Computed values

As2MnP2Ru (P2/m) ((1,1) superlattice) was studied in PBEsol+DMFT, where its maximum dynamically screened moment of a d shell in the paramagnetic state equals 1.278 μB, its max. d-shell μ_inst equals 2.185 μB and its mass enhancement m*/m equals 2.598. Within HSE06, Al2CdY3 (P4/mmm) is found to have a volume per atom of 24.3 Å³ per atom. Within BEEF-vdW, AsSeU (P4/nmm) is found to have a density of electronic states g(E) within roughly 0.4 eV on either side of the Fermi level of 1.450 states/eV per atom, a spin polarisation in the vicinity of the Fermi level of 83.55 % and a highest spin moment of any atom of 2.383 μB. Experiment gives AsSeU (P4/nmm) an ordered moment of 1.5 μB (ZrSiS type, for U). AlB4Ti (P6/mmm) ((1,1) superlattice) was studied in RPA@r²SCAN, where its heat of formation equals -0.50 eV per atom. Within PBEsol, CCuInTbY (Pmmm) ((3,3) superlattice) is found to have a heat of formation of -0.27 eV per atom. Ag2Ba (P6/mmm) was studied in AM05, where its reflectance R at λ = 589 nm equals 61.36 %, its n(589 nm) equals 1.600, its 589 nm extinction coefficient equals 3.131, its n(193 nm) equals 0.925 and its 193 nm extinction coefficient equals 1.326. Within HSE03, InO3Y (P6_3/mmc) is found to have a computed band gap of 3.31 eV. Experiment gives InO3Y (P63cm) a band gap of 3.8 eV (powder, diffuse reflectance edge). Pd2ZnZr (P6_3/mmc) was studied in LDA (remark: doubtful: it includes the strain energy of another functional's geometry), where its heat of formation equals -0.69 eV per atom. Fe3NiPd4 (I4/mmm) was studied in EAM (force field), where its c44 equals 84.11 GPa, its ν_H equals 0.363, its polycrystalline longitudinal elastic wave velocity v_l equals 4.871 km s⁻¹, its aggregate shear-wave velocity V_S equals 2.260 km s⁻¹ and its Debye temperature derived from elastic moduli equals 319.8 K. Within HSE06, BaSSeSr2Te (P1) ((1,1) superlattice) is found to have a volume per atom of 33.9 Å³ per atom. Within r2SCAN, NbO8TaY2 (I-4) ((1,1) superlattice) (remark: doubtful: two programs disagree under PBEsol) is found to have a 193 nm extinction coefficient of 0.862. Within sX-LDA, Ba2Ca2SSeTe2 (P-1) ((2,2) superlattice) is found to have a computed band gap of 1.84 eV. Within PBEsol, BaSrMg2P2H2 (P3m1) (1 + 1 superlattice) is found to have a c33 of 39.09 GPa, a c44 of 40.87 GPa, a ν_H of 0.229, a polycrystalline longitudinal elastic wave velocity v_l of 4.839 km s⁻¹, an aggregate shear-wave velocity V_S of 2.868 km s⁻¹ and a Debye temperature derived from elastic moduli of 353.0 K. Within PET-OMAD-S (machine-learned potential), Hf4N2TiZr (Cmmm) ((1,1) superlattice) is found to have a heat of formation of -0.95 eV per atom. Within PBEsol, fluorite-type NiSi2 is found to have a bulk modulus B_0 of 159 GPa. Within r2SCAN, AsGe2P (Amm2) ((1,1) superlattice) is found to have a volume per atom of 19.1 Å³ per atom. Within r²SCAN+rVV10, a nanosheet of GeSnTe2 (two monolayers in the same orientation, tin above tellurium) is found to have an interlayer binding energy E_b of the two sheets of 0.170 J/m². AgCe2CuO2S2 (P-4m2) ((1,1) superlattice) was studied in SCAN+rVV10, where its density of electronic states g(E) within roughly 0.4 eV on either side of the Fermi level equals 0.582 states/eV per atom, its spin polarisation in the vicinity of the Fermi level equals 97.40 % and its highest spin moment of any atom equals 0.869 μB. AlO4V (Fd-3m) was studied in DD-r²SCANH, where its computed band gap equals 5.33 eV. Within HSEsol, MnS2 (P-3m1) is found to have a magnetic moment per atom of 1.00 μB per atom. Within PBEsol, Co2ZrGe2 (I4/mmm) is found to have a density of electronic states g(E) within roughly 0.4 eV on either side of the Fermi level of 0.702 states/eV per atom. AlInRh2 (Fm-3m) ((1,1) superlattice) was studied in HSE06, where its computed band gap equals 0.00 eV. TaZn2Tl (P4/mmm) was studied in SevenNet-l3i5 (machine-learned potential), where its bulk modulus B_0 equals 95 GPa. Within PBEsol+DMFT, IrMnPt2 (P4/mmm) (remark: not the ground state) is found to have a maximum dynamically screened moment of a d shell in the paramagnetic state of 3.574 μB and a max. d-shell μ_inst of 3.753 μB.